First-principles data

LiBaScP₂ (I4̄m2, no. 119) by HSEsol → calculated direct gap E_g^dir 1.58 eV, density ρ 3.65 g cm⁻³, energy above the convex hull of competing phases 60 meV atom⁻¹
La3AcO4Cl4 (Pmm2) by HSE06 → calculated direct gap E_g^dir 5.80 eV, density ρ 5.86 g cm⁻³, energy above the convex hull of competing phases 3 meV atom⁻¹
Cs₂TlF₅ (C2/m, no. 12) by HSE06 → calculated direct gap E_g^dir 5.27 eV
ordered Ta₀.₅Nb₀.₅ON (Pc, no. 7) by r2SCANh → calculated direct gap E_g^dir 3.01 eV, density ρ 8.71 g cm⁻³, energy above the convex hull of competing phases 0 meV atom⁻¹
thorium nitride fluoride (F4̄3m, no. 216) by HSE06 → calculated direct gap E_g^dir 5.01 eV, density ρ 9.66 g cm⁻³ [measured: ThNF (R-3m): band gap 3.0 eV (approximate experimental value)]
KV₃O₅ (P2₁, no. 4) by r2SCAN+U → calculated direct gap E_g^dir 1.23 eV
BaAgF₆ (C2/m, no. 12) by r2SCAN → calculated direct gap E_g^dir 0.67 eV
Li₂BeCO₄ (I4̄, no. 82) by HSE06 → calculated direct gap E_g^dir 9.34 eV
TlBiOF₂ (P4/nmm, no. 129) by HSE06 → calculated direct gap E_g^dir 3.85 eV
La₂MgS₄ (Pnma, no. 62) by HSE06 → calculated direct gap E_g^dir 3.73 eV, density ρ 3.61 g cm⁻³, energy above the convex hull of competing phases 55 meV atom⁻¹
Lu2CdS4 (Fd-3m) by HSE06 → calculated direct gap E_g^dir 2.13 eV [measured: band gap 2.5 eV (powder, 300 K, optical)]
LiMnGe2O6 (Pmna) by r2SCAN+U+rVV10 → calculated direct gap E_g^dir 2.73 eV